Crystal	Space group	System	Theory	Remark	Result	experiment
PtPdSi	Pm	As substituting for Si (site 3 of 3), 1 in 12	OFR2	doubtful: it includes the strain energy of another functional's geometry	substitution energy 1.44 eV	-
CaTi₂O₄	Cmcm, orthorhombic	yttrium at the calcium position (YCa), 1 of 6 replaced	HISS	doubtful: the cell isn't fully relaxed	electronic DOS in a window of about ±0.4 eV centered on the Fermi energy 0.105 states/eV per atom	-
Zn6S2TeSe3	P1	-	PET-MAD-S 1.6 (machine-learned potential)	-	shear modulus (VRH average) 30.00 GPa; isotropic Young's modulus in the Voigt–Reuss–Hill (VRH) scheme 77.47 GPa; highest Gamma-point phonon wavenumber of the calculated cell 302.6 cm-1; ΔH_mix relative to Zn₃SSe₂ (Cc) and Zn₃STe₂ (Cc) 8.438 meV per atom; Hill-averaged Poisson ratio 0.291; speed of sound (longitudinal, polycrystalline) 4.493 km/s	-
NbW3Se7Te	P3m1	Bi substituting for W (site 1 of 3), 1 in 9	r²SCAN+D3(BJ)-ATM	-	electronic DOS in a window of about ±0.4 eV centered on the Fermi energy 0.317 states/eV per atom	-
Ag₄CdGe₂S₇	Cc, monoclinic	calcium at the silver position (CaAg) (site 4 of 4), 1 of 8 replaced	DFT (r2SCAN)	-	theoretical maximum gap around the Fermi energy 0.971 eV	-
Pd₄Ag₅Sn₃	P3m1, trigonal	cadmium at the silver position (CdAg) (site 2 of 5), 1 of 20 replaced	DFT (r2SCAN)	doubtful	substitution energy -0.08 eV	-
Rb₂HgGeSe₄	I4̄, tetragonal	-	mBEEF	-	hole conductivity effective mass (directional harmonic mean) 1.004 m₀	-
Mg₂PN₃	Cmc2₁, orthorhombic	-	DD-RSH-CAM	-	theoretical maximum gap around the Fermi energy 5.972 eV; theoretical energy separation between the highest filled and lowest empty states 5.972 eV	band gap = 5.3 eV (powder, N K-edge X-ray emission and absorption spectroscopy)
Ca₆TiO₈	Fm3̄m, cubic	nitrogen at the oxygen position (NO) (5-fold site), doped with 12.5% nitrogen	DFT (PBEsol)	doubtful: two programs disagree under PBEsol	largest local magnetic moment (spin contribution) 0.468 μ_B	-
Nb₄Mo₃WB₄	Cm, monoclinic	-	PET-MAD-S 1.6 (machine-learned potential)	-	shear modulus (VRH average) 157.7 GPa; isotropic Young's modulus in the Voigt–Reuss–Hill (VRH) scheme 380.0 GPa; highest Gamma-point phonon wavenumber of the calculated cell 613.2 cm-1; ΔH_mix relative to NbMoB (Cmcm) and NbWB (Cmcm) -0.446 meV per atom; Hill-averaged Poisson ratio 0.205; speed of sound (longitudinal, polycrystalline) 6.669 km/s	-
In₃Ga₆As₈Te	Cm, monoclinic	dopants close together	DFT-LDA	doubtful: it includes the strain energy of another functional's geometry	pair association energy (negative favors association) 0.260 eV	-
Sc₆Ag₅Sn	Immm, orthorhombic	(0 0 1) surface plane, 21.7 Å thick film	DFT (PBEsol)	-	vacuum work function 3.71 eV	-